orthorhombic K₂CoF₄ [Fmmm] | PBE | largest spin moment on one atom: 2.493 μB
GaSe, free-standing 2D crystal | PBE | electron affinity: 3.82 eV
cubic NaWO₃ | PW91 (remark: doubtful) | density of states within about 0.2 eV of the Fermi level: 0.205 states/eV per atom
orthorhombic TiAlNb₅Ru₇ [Amm2], +3% uniaxial strain along [010] | PET-OMAD-S (machine-learned potential) | energy relative to the unstrained cell: 8.445 meV/atom | uniaxial stress, positive in tension: 5.871 GPa
monoclinic Nb₂VN₃ [C2/m] | PBEsol | formation energy: -1.16 eV/atom
MoS2, sheet | revTPSS | ionization potential: 5.95 eV
GaAs, +1% uniaxial strain along [110] | PBE | volume: 24.1 Å³/atom [measured: unstrained GaAs (F-43m): volume = 22.59 Å³/atom (diffraction)]
hexagonal ScP [P6₃/mmc] | MACE-MPA-0 (machine-learned potential) | shear modulus (Hill average): 26.58 GPa | Young's modulus (Hill average): 72.46 GPa